In the lab, Ge (Fd-3m) at ambient pressure shows a volume of 22.64 Å³/atom (298 K, diffraction).
Task: estimate the MACE-MPA-0 (machine-learned potential) result for diamond-cubic Ge (Fd-3m) (at 1.5 GPa).
Answer: atomic volume 22.9 A^3/atom

Q: What does PBE give for In7GaP4As4 (Pmm2) (-0.8% biaxial strain in the (001) plane)?
A: The d$_{max}$ from As to its first coordination shell is 2.658 angstrom and the lattice strain Δd/d$_0$ of the (001) planes is 0.821 %.